When W3Mn2C (tungsten manganese carbide) in P4_132, #213 is calculated with r²SCAN, the maximum local magnetic moment is 3.27 μ_B, the spontaneous magnetization is 0.00 T, the absolute spin polarisation at the Fermi level is 0.00 % and the energy by which FM order is favored over the best competing order is -124 meV per magnetic atom.
We ran r²SCAN on Mn3BC in Cmcm and found that its maximum local magnetic moment is 2.56 μ_B, its spontaneous magnetization is 1.79 T, its absolute spin polarisation at the Fermi level is 28 % and its energy by which FM order is favored over the best competing order is 38.2 meV per magnetic atom.
We ran HSE06, with r²SCAN's spin-orbit correction on Ag2BeSnSe4 (silver beryllium tin selenide) in I-4, #82 (light: sun, lifetime: 1, gap: HSE06, bands: semilocal) and found that its computed energy gap of the cell's light-absorbing material is 1.39 eV.
When Zr3MoN6 in Ibca is calculated with r²SCAN, the enthalpy of formation is -1.32 eV atom⁻¹.
We ran r²SCAN on ThC in Cmcm (remark: the magnetic order is undecided) and found that its maximum local magnetic moment is 0.11 μ_B, its spontaneous magnetization is 0.11 T and its absolute spin polarisation at the Fermi level is 6 %.
When brannerite-type V2MgO6 in C2/m, #12 is calculated with r²SCAN, the enthalpy of formation is -2.66 eV atom⁻¹. When it is measured, the formation enthalpy is -2200 kJ/mol (298 K, Kubaschewski's thermochemical tables).
We ran r²SCAN on the (001) face of Ba2CoNi4Ge4 (barium cobalt nickel germanide) in C2/m, #12 and found that its E_surf is 0.51 J m-2.
When Cu3VO5 (copper vanadium oxide) in P2/m, #10 is calculated with r²SCAN+U (remark: the magnetic order is undecided), the maximum local magnetic moment is 0.96 μ_B, the spontaneous magnetization is 0.12 T and the absolute spin polarisation at the Fermi level is 18 %.
When Fe2HfO5 in P-1 is calculated with r²SCAN+U, the net magnetization is 0.00 μB per atom.
When KCu2Cl4F in P-1 is calculated with r²SCAN, the average volume per atom is 23.6 Å³ per atom.
When ZnZrN (zinc zirconium nitride) in Pbcm, #57 is calculated with r²SCAN, the average volume per atom is 12.8 Å³ per atom.
We ran r²SCAN+rVV10 on RhAu3Sb2 (rhodium gold antimonide) in Pbam, #55 and found that its net magnetization is 0.00 μB per atom.
We ran r²SCAN+U on Ti2SiO6 in P4_2/mnm, #136 and found that its shear modulus is 141 GPa and its modulus of elasticity is 358 GPa.
When NiAs-type IrSb (ISPIN = 1) is calculated with r²SCAN+rVV10, the theoretical density is 13.48 g/cc, the energy of cohesion is 5.42 eV atom⁻¹ and the DOS at E_F is 0.439 per eV per atom.
We ran r²SCAN on ThSi (thorium silicide) in Cmcm, #63 and found that its average volume per atom is 24.4 Å³ per atom. When ThSi (Pnma) is measured, the volume is 24.08 Å³/atom (diffraction).
We ran r²SCAN+U on Fe8Ti3O16 (iron titanium oxide) in I-42d, #122 and found that its bulk modulus K is 137 GPa.
We ran r²SCAN on ThMn2Ni3 intermetallic in Cmmm, #65 and found that its stabilization energy of the best altermagnetic state over the best non-altermagnetic state is -26.3 meV per magnetic atom.
We ran r²SCAN+rVV10 on AgInSn2SiN4 in P21/c and found that its theoretical density is 6.28 g/cc and its energy of cohesion is 4.33 eV atom⁻¹.
When the (210) face of ZnMn4O5 (zinc manganese oxide) in I-4, #82 is calculated with r²SCAN+U, the E_vac − E_VBM is 4.56 eV.
We ran r²SCAN on BaSrGa2Se5 (barium strontium gallium selenide) in Pca2_1, #29 and found that its enthalpy of formation is -1.42 eV atom⁻¹.
We ran r²SCAN on Sr5GeAs2 in Cmcm, #63 and found that its theoretical density is 4.19 g/cc, its energy above the convex hull of competing phases is 22 meV per atom, its energy of cohesion is 3.39 eV atom⁻¹ and its DOS at E_F is 0.02 per eV per atom.
When LiC3F18P in P-1, #2 is calculated with r²SCAN+rVV10, the lattice energy U_L is 163.3 kJ mol⁻¹.
We ran HSE06 on PbMg2O4 (lead magnesium oxide) in R3m, #160 and found that its computed bandgap is 1.57 eV.
We ran the RPA on formation and cohesion (on r²SCAN's orbitals) on BaAl2S4 (barium aluminum sulfide) in I422, #97 and found that its RPA energy of formation ΔE_f is -1.78 eV atom⁻¹ and its RPA atomization energy per atom is 4.52 eV atom⁻¹.
We ran r²SCAN on NiPd2Ag intermetallic in P4/mmm, #123 and found that its enthalpy of formation is -0.02 eV atom⁻¹.
We ran r²SCAN on Ti3Nb2Mn6Zn intermetallic in P-3m1, #164 (remark: the magnetic order is undecided) and found that its net magnetization is 0.00 μB per atom.
When oP10-CrB4 is calculated with r²SCAN, the enthalpy of formation is -0.27 eV atom⁻¹.
When NaCuMn3Se4 (sodium copper manganese selenide) in P-43m, #215 is calculated with r²SCAN, the bulk modulus K is 42 GPa.
When NaMn3CrTe5 in Ama2 is calculated with r²SCAN, the net magnetization is 0.00 μB per atom.
We ran r²SCAN+DMFT at 600 K with a fixed double counting, paramagnetic on MgCrSi in P4/nmm (double counting: fixed, bands: r2scan, kelvin: 600) and found that its E_g (DMFT, paramagnetic) is 0.0 eV, its DMFT long-time local moment along one axis in the paramagnetic state, maximum over sites is 1.17 μ_B and its maximum instantaneous local moment along a single axis (DMFT) is 2.28 μ_B.
We ran r²SCAN on V2AgAl in P4/mmm and found that its maximum local magnetic moment is 1.75 μ_B, its spontaneous magnetization is 0.00 T, its absolute spin polarisation at the Fermi level is 0.00 % and its energy by which FM order is favored over the best competing order is -238 meV per magnetic atom.
We ran r²SCAN+rVV10 on Mn9Te2Cl16 in Pnnm, #58 and found that its theoretical density is 3.60 g/cc, its energy above the convex hull of competing phases is 42 meV per atom and its energy of cohesion is 3.60 eV atom⁻¹.